Benchmark for C10H9ClN2O (P-1)

### Volume
| source | value | notes |
|---|---|---|
| r2SCAN+rVV10 | 9.62 Å³/atom | calculated |
| HSE06+D3 | 9.999 Å³/atom | calculated |
| measured | 10.47 Å³/atom | 294 K, diffraction |